First-principles data

K2BaMnBr6 in P-3m1, no. 164 was studied in B1WC, where its maximum local spin moment equals 4.521 μ_B.
Within LDA+U, PbMnBr2I2 in C2/m, no. 12 is found to have a maximum local spin moment of 4.537 μ_B.
RbCrF6 in R-3 was studied in DFT (PBEsol), where its maximum local spin moment equals 0.880 μ_B.
Within HSE06 hybrid DFT, NiCN2 in P-6m2, no. 187 (at p = 4 GPa) is found to have a maximum local spin moment of 1.546 μ_B.
Within LDA (VWN), VInF3 in Pm-3m (-3% biaxial strain in the (111) plane) is found to have a maximum local spin moment of 2.321 μ_B.
Sr2IrNiO6 in Fm-3m was studied in DFT-LDA, where its maximum local spin moment equals 1.663 μ_B.
Within r2SCAN0, SrCu2F6 in P-31m, no. 162 is found to have a maximum local spin moment of 0.849 μ_B.
In the lab, CuC2N2S2 (P-1) shows an ordered moment of 0.3 μB (for Cu, at 1.4 K, by neutron diffraction, on a powder). Within r2SCAN+D4, CuC2N2S2 in P-1, no. 2 (remark: not the ground state) is found to have a maximum local spin moment of 0.536 μ_B.
Within DFT-LDA, Cu2MnSiSe4 in I-42m, no. 121 ((001) biaxial strain, ε = +1.6%) is found to have a maximum local spin moment of 4.098 μ_B.
When MnNiO3 (R-3) is measured, the ordered moment is 2.2 μB (for Mn, neutron diffraction). Within DFT (PBEsol), ilmenite-type MnNiO3 in R-3 is found to have a maximum local spin moment of 2.265 μ_B.
Within PBEsol+SOC, Gd2Si2O7 in C2/m, no. 12 (at p = 5 GPa) is found to have a maximum local spin moment of 6.739 μ_B and a maximum absolute m_orb over all atomic sites of 0.015 μ_B.
Within HSE06 hybrid DFT, paramontroseite VO2 in Pnma (+1.2% biaxial strain in the (010) plane) is found to have a maximum local spin moment of 0.892 μ_B, an E_strain of 2.602 meV atom⁻¹ and an average in-plane stress (σ_xx + σ_yy)/2 (tensile > 0) of 3.280 GPa.
Within DFT-LDA, MnHg3Se4 in P-42m, no. 111 is found to have a maximum local spin moment of 3.999 μ_B.
Within rVV10, RuAlCl6 in R-3m (+2% uniaxial strain along [0001], other dimensions held) (remark: not the ground state) is found to have a maximum local spin moment of 0.751 μ_B, an E_strain of 2.501 meV atom⁻¹ and a stress along the uniaxial loading direction (positive for tension) of 1.323 GPa.
NiSiO3 in R-3 (-1.5% uniaxial strain along [0001]) was studied in DFT (PBEsol), where its maximum local spin moment equals 1.571 μ_B, its E_strain equals 1.871 meV atom⁻¹ and its stress along the uniaxial loading direction (positive for tension) equals -4.591 GPa.
In the lab, unstrained CaMn2P2 (P-3m1) shows an ordered moment of 4.2 μB (single crystal, for Mn, 6 K, single-crystal neutron diffraction). Within HISS, CaMn2P2 in P-3m1 (+1.5% uniaxial strain along [0001], other dimensions held) is found to have a maximum local spin moment of 4.578 μ_B.